At the LDA level, CsRbRhCl$_4$Br$_2$ (I-4m2, no. 119) (remark: doubtful: it includes the strain energy of another functional's geometry) shows a formation energy of -1.40 eV per atom. According to GGA-PBEsol, VCrIr6 (P4/mmm) has a lattice constant a of 5.356 Å, a lattice constant c of 3.788 Å, a density of 19.19 g/cm³ and a mean distance to the nearest neighbour of 2.674 Å. According to non-SCC DFTB+LJ (tight binding), C$_8$H$_4$N$_2$ (P2$_1$/c, no. 14) (at 4.5 GPa) has a calculated band gap of 3.79 eV. According to MACE-MPA-0 (machine-learned potential), Mn$_2$In$_3$ (P4/m, no. 83) (remark: not the ground state) has a volume of 19.7 Å³ per atom. When SiP (Cmc21) is measured, the volume is 20.64 Å³/atom (293 K, diffraction). At the rev-vdW-DF2 level, orthorhombic silicon phosphide (Cmc2$_1$, no. 36) shows a volume of 20.5 Å³ per atom. At the BLYP+SOC level, AlB2-type chromium diboride (P6/mmm, no. 191) (+2% (0001) biaxial strain, out-of-plane dimension fixed) shows a magnetic moment of 0.41 μB per atom. According to GFN1-xTB (tight binding), Mo2Se (P-3m1) (remark: doubtful: it relaxed to a cell whose proportions differ from the given one's by over 8%) has a lowest optical phonon at the zone centre (negative if imaginary) of -75.18 cm⁻¹. According to GGA-PBEsol, BaMg$_2$P$_2$O$_8$ (P-3, no. 147) ((0001) biaxial strain, ε = -2%) (remark: doubtful) has a hole mass (harmonic mean over directions) of 4.792 m_e. At the GGA-PBEsol level, Al$_2$BAs$_3$ (Imm2, no. 44) (shear strain of +0.75% between the [001] and [100] directions) (remark: doubtful) shows a mean electronic relative permittivity of 10.84 and a long-wavelength refractive index (mean over directions) of 3.292. According to rVV10, C$_{12}$H$_{20}$CoN$_2$O$_{12}$ (C2/m, no. 12) (at 2 GPa) has a largest spin moment on one atom of 2.600 μB. At the GGA-PBEsol level, Ti$_2$Ru$_2$In (P4/mbm, no. 127) (same cell size and shape as Ti$_2$Ni$_2$In) (remark: doubtful: two programs disagree under PBEsol) shows a refractive index at 589 nm of 2.888 and an extinction coefficient at 193 nm of 2.470. At the MACE-MPA-0 (machine-learned potential) level, Y$_8$CoAg$_2$ (C2/m, no. 12) (+1.5% uniaxial deformation along [001]) shows a volume of 26.8 Å³ per atom. At the GGA-PBEsol level, Sn$_6$Ge$_5$Si (P3m1, no. 156) ((0001) biaxial strain, ε = -1.6%) shows a density of states within about 0.4 eV of the Fermi level of 0.215 states/eV per atom and a mean in-plane stress, positive in tension of -1.608 GPa. At the rMS-RPBEl level, Ta$_2$IrO$_6$ (P-3m1, no. 164) (same cell size and shape as Ru$_2$IrO$_6$) shows a density of states within about 0.2 eV of the Fermi level of 0.571 states/eV per atom. Experimentally, C8H22N2O20 (P-1) at ambient pressure has a volume of 9.01 Å³/atom (298 K, diffraction). At the CHGNet 0.3.0+D3(BJ) (machine-learned potential) level, C$_8$H$_{22}$N$_2$O$_{20}$ (P-1, no. 2) (at 1.5 GPa) shows a volume of 7.9 Å³ per atom. At the GGA-PBEsol level, Fe3Co3Pt2Ni2 (Pm) shows a density of states within about 0.2 eV of the Fermi level of 0.878 states/eV per atom, a spin polarisation near the Fermi level of -56.76 % and a largest spin moment on one atom of 2.781 μB. According to GGA-PBEsol, Ag$_3$MnF$_7$ (Cm, no. 8) has a lattice constant a of 8.573 Å, a lattice constant b of 7.096 Å, a lattice constant c of 5.922 Å, a density of 5.608 g/cm³, a mean distance to the nearest neighbour of 1.948 Å and a β of the conventional cell of 122.8 °. According to HSE, Sr$_2$Au$_3$Ag$_4$ (Fmmm, no. 69) (+0.75% uniaxial deformation along [001]) has a calculated band gap of 0.00 eV. At the r²SCAN level, Na$_2$SnBrI$_3$ (I4mm, no. 107) shows an electron effective mass of 0.17 electron masses. According to HSE, Sn2Mg2SSe3 (P3m1) (on the lattice of Pb2Mg2SSe3) has a mean distance to the nearest neighbour of 2.634 Å and a mean distance from the Sn site to its first shell of neighbours of 2.885 Å. At the r2SCAN+D3(BJ) level, C$_3$H$_5$N$_3$O$_8$ (Cmc2$_1$, no. 36) (remark: doubtful) shows a hole mass (harmonic mean over directions) of 6.247 m_e. At the r²SCAN level, WMoRu$_5$Ir (P1, no. 1) shows a density of states within about 0.4 eV of the Fermi level of 0.814 states/eV per atom and an energy relative to the Amm2 order of 0.571 meV/atom. According to r²SCAN, Y$_2$Ni$_3$SnGe$_4$ (P-4m2, no. 115) (same cell size and shape as Y$_2$Ni$_3$AlGe$_4$) has a density of states within about 0.2 eV of the Fermi level of 0.296 states/eV per atom. According to mBJ, CdMnTe$_2$ (Cm, no. 8) ((001) biaxial strain, ε = +2%) has a magnetic moment of 0.00 μB per atom. According to r²SCAN, MgSrCaFeO$_6$ (F-43m, no. 216) has a density of 4.026 g/cm³, a mean distance to the nearest neighbour of 2.043 Å, a lattice constant a of 7.944 Å and a mean distance from the Mg site to its 12 nearest neighbours of 2.814 Å. According to GGA-PBEsol, Y$_2$InGaC$_2$O$_2$ (P3m1, no. 156) has an elastic Debye temperature of 493.7 K. At the MACE-MPA-0 (machine-learned potential) level, MoWIr₆Ge₈ (R3, #146) shows a volume of 15.1 Å³ per atom. At the rigid-ion Morse (force field) level, SnGe$_2$SiO$_8$ (Cmmm, no. 65) shows a volume of 9.7 Å³ per atom. At the EAM (force field) level, Co$_2$Ag$_2$Cu$_3$ (I4mm, no. 107) shows a shear modulus (Hill average) of 39.76 GPa, a Young's modulus (Hill average) of 108.1 GPa, an elastic constant C11 of 184.7 GPa, an elastic constant C12 of 76.20 GPa, an elastic constant C13 of 118.8 GPa and an elastic constant C33 of 164.0 GPa. According to HSE, Li$_2$MgGeS$_4$ (I-4, no. 82) has a volume of 20.9 Å³ per atom. According to HSE, Hf$_4$Ni$_3$Au (Pm, no. 6) has a formation energy of -0.45 eV per atom. According to optPBE-vdW, Zr$_2$Rh$_2$GaAl (P-6m2, no. 187) has a density of states within about 0.2 eV of the Fermi level of 0.658 states/eV per atom.